Crystal & Space group & Case & observed & Method & Remark & Result \\
\hline
PbGeSi$_{4}$ & P3m1, no. 156 & - & - & PET-OMAD-S (machine-learned potential) & - & formation energy from the elements 0.2 eV/atom \\
kesterite ZnCu$_{2}$GeTe$_{4}$ & - & -1% equibiaxial strain in (001) & - & MACE-MPA-0 (machine-learned potential) & - & minimum optical phonon frequency ω$_{min}$ at the Γ point (imaginary modes negative) 52.89 1/cm \\
NiPtFe$_{4}$ & Cmmm, no. 65 & - & - & DFT-LDA & doubtful: it includes the strain energy of another functional's geometry & formation energy from the elements 0.0 eV/atom \\
TiZr$_{2}$SiO$_{8}$ & Imm2, no. 44 & - & - & rigid-ion Morse (force field) & - & minimum optical phonon frequency ω$_{min}$ at the Γ point (imaginary modes negative) -167.4 1/cm \\
PbSn$_{2}$SiO$_{8}$ & Cmmm, no. 65 & - & - & DFT-LDA & - & mean atomic volume 11 Å3/atom \\
ScYGe$_{2}$ & Pm, no. 6 & - & - & LDA (VWN) & - & average DOS within approximately ±0.4 eV of the Fermi level 0.552 states/eV per atom \\
ZnCa$_{4}$Se$_{5}$ & I$\bar{4}$m2, no. 119 & - & - & DFT (PBEsol) & - & minimum optical phonon frequency ω$_{min}$ at the Γ point (imaginary modes negative) 19.85 1/cm; average high-frequency dielectric constant 4.599; mean long-wavelength refractive index 2.144; n$_{e}$ − n$_{o}$ -0.046 \\
MoFe$_{5}$Ge$_{2}$ & P$\bar{4}$m2, no. 115 & - & - & r2SCAN+rVV10 & - & average DOS within approximately ±0.4 eV of the Fermi level 0.605 states/eV per atom; electron spin polarization in an energy window around E$_{F}$ 0.96 %; largest single-site spin moment (m$_{max}$) 2.832 μB \\
BaCa3Pd & Pm-3m & - & - & PET-OMAD-S (machine-learned potential) & - & isotropic shear modulus μ (Hill approximation) 12.71 GPa; Hill-averaged Young's modulus 32.73 GPa; C$_{11}$ 48.28 GPa; C$_{12}$ 14.30 GPa; C$_{44}$ 10.45 GPa; Poisson's ratio (Voigt–Reuss–Hill average) 0.287 \\
ZnRu$_{2}$Y$_{3}$ & P4/mmm, no. 123 & - & - & PET-OMat-S (machine-learned potential) & - & minimum optical phonon frequency ω$_{min}$ at the Γ point (imaginary modes negative) 62.78 1/cm \\
4Hb-TaS$_{2}$ & - & -0.5% equibiaxial strain in (0001) & unstrained TaS2 (2H, P63/mmc): highest zone-centre phonon = 404 cm⁻¹ (single crystal, 300 K, Raman spectroscopy) & HSE06+D3(BJ) & without LO-TO splitting & highest phonon wavenumber at q = 0 (without LO–TO splitting) 421 1/cm \\
Ti4CuAl3 & P4/mmm & - & - & r2SCAN+rVV10 & - & average DOS within approximately ±0.2 eV of the Fermi level 0.741 states/eV per atom \\
AlCuIr$_{2}$ & Fm$\bar{3}$m, no. 225 & - & - & PET-OMat-S (machine-learned potential) & - & formation energy from the elements -0.4 eV/atom \\
ScTiFeRe3 & R3m & - & - & PBEsol+DMFT & - & largest persistent d-electron local moment in the paramagnet 1.326 μB; largest instantaneous d-shell magnetic moment 2.139 μB; mass enhancement m*/m 1.853 \\
Al3PAs2 & I-4m2 & - & - & DFT (PBEsol) & without LO-TO splitting & highest phonon wavenumber at q = 0 (without LO–TO splitting) 424 1/cm \\
TiNbGe & P$\bar{6}$2m, no. 189 & - & - & HSE06 hybrid DFT & - & calculated band-gap energy 0.0 eV \\
GaCsBr$_{3}$ & P$\bar{1}$, no. 2 & - & - & HSE06 hybrid DFT & - & calculated band-gap energy 4.1 eV \\
SnTi$_{2}$AsTe$_{2}$ & P$\bar{4}$m2, no. 115 & - & - & DFT-LDA & - & calculated band-gap energy 0.0 eV \\
IrHf & P4/mmm, no. 123 & - & - & AM05 & - & mean atomic volume 17 Å3/atom \\
RhKSe$_{2}$ & R$\bar{3}$m, no. 166 & - & - & WC & - & calculated minimum direct band gap 0.907 eV \\
MoSTe & Cm & +1.5% uniaxial strain along [010] & - & PET-OMat-S+D3(BJ) (machine-learned potential) & - & minimum optical phonon frequency ω$_{min}$ at the Γ point (imaginary modes negative) 83.29 1/cm \\
ScLuSi$_{2}$O$_{7}$ & C2, no. 5 & - & - & r2SCAN meta-GGA & - & isotropic shear modulus μ (Hill approximation) 71.96 GPa; Hill-averaged Young's modulus 188.6 GPa; maximum phonon frequency at Γ (simulation cell) 1113 1/cm; ΔE$_{mix}$ vs. C2/m Sc$_{2}$Si$_{2}$O$_{7}$ and C2/m Lu$_{2}$Si$_{2}$O$_{7}$ 0.443 meV per atom; Poisson's ratio (Voigt–Reuss–Hill average) 0.311; longitudinal wave speed c$_{L}$ in a polycrystal 7.338 km s⁻¹ \\
AlScN$_{2}$ & R$\bar{3}$m, no. 166 & +4.5% [1$\bar{1}$00]/[11$\bar{2}$0] shear strain & - & r2SCAN meta-GGA & - & calculated minimum direct band gap 2.933 eV \\
CoNi$_{3}$ & Pm$\bar{3}$m, no. 221 & lattice parameters set to Ni$_{3}$Sn values & unstrained Co0.25Ni0.75 (alloy, Fm-3m): saturation moment per atom = 0.89 μB & PBEsol+SOC & - & net magnetization 1.0 μ_B/atom \\